Simulation summary

Crystal, Space group, Functional, Remark, Result, measured
Sb2AsS2, C2/m, GW (G₀W₀@r2SCAN), -, calculated direct band gap 0.86 eV; Z(VBM) 0.77; Z(CBM) 0.78; calculated band gap with SOC 0.62 eV; calculated lowest direct energy gap with spin–orbit effects 0.81 eV, -
KIn3I8, No. 12, r2SCAN+rVV10, -, calculated direct band gap 2.21 eV; calculated band gap with SOC 2.07 eV, -
ordered Cs0.5Rb0.25K0.25I, No. 10, hybrid DFT (HSE06), -, calculated direct band gap 4.93 eV; calculated band gap with SOC 4.59 eV; calculated lowest direct energy gap with spin–orbit effects 4.59 eV, -
CeBi2O4Te, No. 123, hybrid DFT (HSE06), -, calculated direct band gap 0.22 eV, -
V4O3F9, No. 1, hybrid DFT (HSE06), -, calculated direct band gap 2.72 eV, -
Ba2Sb2S5, No. 46, hybrid DFT (HSE06), -, calculated direct band gap 1.51 eV; calculated band gap with SOC 1.28 eV; calculated lowest direct energy gap with spin–orbit effects 1.28 eV, -
KLiS, No. 194, hybrid DFT (HSE06), -, calculated direct band gap 3.83 eV; calculated band gap with SOC 3.81 eV, -
KTi2F7, No. 10, hybrid DFT (HSE06), -, calculated direct band gap 3.13 eV, -
Li2Hf(OH)6, No. 148, hybrid DFT (HSE06), -, calculated direct band gap 7.28 eV; calculated band gap with SOC 7.25 eV; calculated lowest direct energy gap with spin–orbit effects 7.25 eV, -
RuBr4, Cmmm, hybrid DFT (HSE06), -, calculated direct band gap 1.58 eV, -
trigonal Na4Ti5O12, -, hybrid DFT (HSE06), -, calculated direct band gap 4.25 eV; calculated band gap with SOC 4.20 eV, -
Na2ErYS4, P2/m, hybrid DFT (HSE06), 4f levels left out, calculated direct band gap 3.25 eV, -
Ti3O5, P1, hybrid DFT (HSE06), -, calculated direct band gap 1.41 eV, "Ti3O5 (C2/m): band gap = 0.3 eV (single crystal, 295 K, onset of optical conductivity from polarized reflectivity)"
CaMgP2Se6, No. 146, hybrid DFT (HSE06), -, calculated direct band gap 3.08 eV; calculated band gap with SOC 3.04 eV, -
Na3AuTe2, No. 167, hybrid DFT (HSE06), -, calculated direct band gap 3.10 eV; calculated band gap with SOC 2.66 eV; calculated lowest direct energy gap with spin–orbit effects 2.95 eV, -
Tl3Bi3US8, No. 166, hybrid DFT (HSE06), -, calculated direct band gap 1.26 eV, -
Er2UO6, Immm, DFT (r2SCAN), 4f levels left out, calculated direct band gap 1.94 eV; calculated band gap with SOC 1.73 eV; calculated lowest direct energy gap with spin–orbit effects 1.83 eV, -
Y3SbO7, Cmcm, hybrid DFT (HSE06), -, calculated direct band gap 5.12 eV; calculated band gap with SOC 4.86 eV; calculated lowest direct energy gap with spin–orbit effects 5.13 eV, -
Cs3Ca2PaO6, No. 12, hybrid DFT (HSE06), -, calculated direct band gap 4.23 eV; calculated band gap with SOC 3.94 eV; calculated lowest direct energy gap with spin–orbit effects 3.95 eV, -
Tl2YInBr6, R3, hybrid DFT (HSE06), -, calculated direct band gap 3.40 eV; calculated band gap with SOC 3.16 eV; calculated lowest direct energy gap with spin–orbit effects 3.26 eV, -
Ru(HF2)F4, P-1, r2SCAN+rVV10, -, calculated direct band gap 1.56 eV, -
SrCr10O15, No. 64, hybrid DFT (HSE06), -, calculated direct band gap 0.89 eV, -
RbFeBP2O8(OH), P21/c, r2SCAN+U, -, calculated direct band gap 3.06 eV, -
CsRb(O2)2, C2/m, hybrid DFT (HSE06), -, calculated direct band gap 2.25 eV, -